When ordered Li9Sn2.5Si1.5 (P3m1) is calculated with PET-OMat-S (machine-learned potential), the volume is 17.5 Å³/atom.

We ran MS2 on Ti3W2VN6 (Amm2) and found that its volume is 9.5 Å³/atom.

We ran RPBE on Sn2HfTiO6 (I4mm) (pressure: 4 GPa) (remark: doubtful: it relaxed to a cell whose proportions differ from the given one's by over 8%) and found that its volume is 13.9 Å³/atom.

When silicon pyrophosphate (P6_3/m) (+1.5% biaxial strain parallel to (0001)) is calculated with DFT (PBEsol), the volume is 12.0 Å³/atom. As measured, unstrained SiP2O7 (P21/c) has a volume of 10.88 Å³/atom (diffraction).

We ran r2SCAN meta-GGA on HfSnTe4 (Imma) and found that its volume is 33.4 Å³/atom.

We ran DFT (PBE) on W2IrAg (Pmm2) (at 6 GPa) and found that its volume is 15.3 Å³/atom.

We ran DFT (PBE) on HfCoAl (Amm2) and found that its volume is 15.2 Å³/atom.

We ran AM05 on Bi2TiAlO6 (Amm2) and found that its volume is 11.7 Å³/atom.

We ran PET-OMat-S (machine-learned potential) on Ru3PtRh2 (P3m1) (-2% biaxial strain parallel to (0001)) and found that its volume is 13.8 Å³/atom.

We ran SevenNet-0 (machine-learned potential) on BaSrBi (I4/mmm) (-1% biaxial strain in the (001) plane) and found that its volume is 42.6 Å³/atom.

We ran SevenNet-0 (machine-learned potential) on SrHfTa2O8 (Cm) (-0.75% biaxial strain parallel to (001)) and found that its volume is 14.1 Å³/atom.

When α-lithium nitride is calculated with r²SCAN+rVV10, the volume is 10.9 Å³/atom. In the lab, Li3N (P6/mmm) shows a volume of 11.36 Å³/atom (diffraction).

We ran PET-MAD-S 1.6 (machine-learned potential) on Ga2AlAs3 (I-4m2) (+1% biaxial strain in the (001) plane) and found that its volume is 23.1 Å³/atom.

When zinc-blende AlP (F-43m) (+1.6% uniaxial strain along [110]) is calculated with PBEsol+D3, the volume is 20.6 Å³/atom.

When SnSiO4 (Pmn21) (+0.5% biaxial strain in the (001) plane) is calculated with vdW-DF-C09, the volume is 10.2 Å³/atom.

We ran DFT (PBEsol) on Ba3ZrTi2O9 (P4mm) and found that its volume is 13.3 Å³/atom.

When normal spinel magnesium orthotitanate (pressure: 5 GPa) is calculated with PET-OMAD-S (machine-learned potential), the volume is 10.2 Å³/atom.

When BaSrTa2O6 (P4/mmm) is calculated with DFT (PBE), the volume is 13.6 Å³/atom.

We ran DFT (PBE) on TaNb2P3 (P-6m2) and found that its volume is 16.0 Å³/atom.

When BaAl2HfO6 (P4/mmm) (at 20 GPa) is calculated with revTPSS, the volume is 9.6 Å³/atom.

When 1T-palladium diselenide is calculated with DFT-LDA, the volume is 18.7 Å³/atom. Experiment gives PdSe2 (Pbca) a volume of 21.20 Å³/atom (diffraction).

We ran r2SCAN meta-GGA on SrBaZr2O6 (P4/mmm) and found that its volume is 14.6 Å³/atom.

We ran DFT (PBEsol) on GeSc2Se2Te2 (I-4m2) and found that its volume is 25.5 Å³/atom.

When InGaS2 (R3m) is calculated with r²SCAN+D3(BJ)-ATM, the volume is 24.0 Å³/atom.